* InGa3TeSe3 (space group P3m1), +1.5% biaxial strain in the (0001) plane, other dimensions held: PBE0 calculated band gap 1.5 eV
* PbZnS2 (space group P3m1): optB88-vdW volume 27 Å³/atom
* Mg3ZnO4 (space group C2/m), +6.75% shear strain between [100] and [010]: GGA-PBE mean electron effective mass 0.31 m_e
* trigonal Sr2H3I (space group P-3m1), uniaxially strained by +2% along [1-100]: HSE06@PBE calculated smallest direct gap 3.543 eV
* monoclinic SnSiO4 (space group C2), uniaxially strained by +0.75% along [010]: GGA-PBEsol mean electron effective mass 0.63 m_e
* cubic Bi2O3 (space group Fd-3m): SevenNet-l3i5+D3(BJ) (machine-learned potential) bulk modulus 42 GPa; vs measured: Bi2O3 (alpha, monoclinic, P21/c): bulk modulus = 85.4 GPa (powder, 300 K, high-pressure synchrotron XRD)
* orthorhombic SbB3N4 (space group Imm2): GFN1-xTB (tight binding) volume 13 Å³/atom
* rhombohedral ZrBaO2 (space group R3m), uniaxially strained by -1% along [0001]: GGA-PBE mean transverse strain 0.140 %